DFT results

TiSnS4 [#82] by r2SCAN → volume per atom 27 A^3/atom
MnAu2 [I4/mmm] by LDA → volume per atom 15 A^3/atom
Zr3CuAu2Ga3Sn3 [#2] by MACE-MPA-0 (machine-learned potential) → volume per atom 19 A^3/atom
Ti3Cu4 [#139], -1% uniaxial strain parallel to [001] by MACE-MPA-0 (machine-learned potential) → volume per atom 14 A^3/atom [experimental value: unstrained Ti3Cu4 (I4/mmm): volume = 13.86 Å³/atom (diffraction)]
Ga3AlBP5 [#44] by r2SCAN → volume per atom 18 A^3/atom
AgHg2InSe3S [Cm] by HISS+SOC → volume per atom 27 A^3/atom
MgCd2Hg2S5 [#44] by PBEsol → volume per atom 24 A^3/atom
NaPd3B [P6/mmm] by mBEEF → volume per atom 15 A^3/atom
Al4N3P [#215] by PET-OMat-S (machine-learned potential) → volume per atom 13 A^3/atom
CsCl-type CoGa, +1% uniaxial strain parallel to [001] by LAK → volume per atom 12 A^3/atom [experimental value: unstrained CoGa (Pm-3m): volume = 11.98 Å³/atom (diffraction)]
AgZn2InO4 [#121] by r2SCAN+rVV10 → volume per atom 14 A^3/atom
BeZn3Se2Te2 [#25] by r2SCAN → volume per atom 24 A^3/atom
Sc2InAlN4 [#166], (0001) in-plane biaxial strain of +1.5% by PBEsol → volume per atom 11 A^3/atom
HfZrIn [#107] by r2SCAN+SOC → volume per atom 22 A^3/atom
B5N3PAs [#44], (100) in-plane biaxial strain of +4.5% by r2SCAN → volume per atom 9 A^3/atom
K6PbGeSe6 [Cm] by PET-MAD-S 1.6 (machine-learned potential) → volume per atom 34 A^3/atom
MgLaPd2Ge [#119] by MACE-MPA-0 (machine-learned potential) → volume per atom 21 A^3/atom
Zr2MoAu [#123] by MS-PBEl → volume per atom 19 A^3/atom
TiNbSe4 [P2/m] by rVV10 → volume per atom 23 A^3/atom
Mg4AlNbO8 [#216] by PBEsol → volume per atom 10 A^3/atom
Ca3Mg2Al [#123] by r2SCAN → volume per atom 29 A^3/atom
Pt2Co3 [R-3m] by r2SCAN → volume per atom 13 A^3/atom
antimonselite (antimony selenide), (100) in-plane biaxial strain of -2% by HSE06+D3 → volume per atom 27 A^3/atom [experimental value: unstrained Sb2Se3 (Pnma): volume = 26.92 Å³/atom (diffraction)]
Mo6Sn2O [#225] by HSE06 → volume per atom 15 A^3/atom
Hf2SiC [#194] by MS2 → volume per atom 15 A^3/atom
HfMoGe2 [#166] by HSE06 → volume per atom 18 A^3/atom
PdAg5 [Cmmm], +0.8% biaxial strain in the (100) plane by PBEsol → volume per atom 16 A^3/atom
tellurium trioxide [#167] by PET-MAD-S 1.6 (machine-learned potential) → volume per atom 12 A^3/atom [experimental value: volume = 11.35 Å³/atom (diffraction)]
aluminum phosphide [#136], (100) in-plane biaxial strain of +1% by SevenNet-0 (machine-learned potential) → volume per atom 21 A^3/atom
ordered CoGa0.5Al0.5 [#123] by PBEsol → volume per atom 11 A^3/atom
Hf2Zr4TiVN4 [#44] by N12 → volume per atom 14 A^3/atom
Zn3Pb2SiP6 [C2] by HSE06 → volume per atom 22 A^3/atom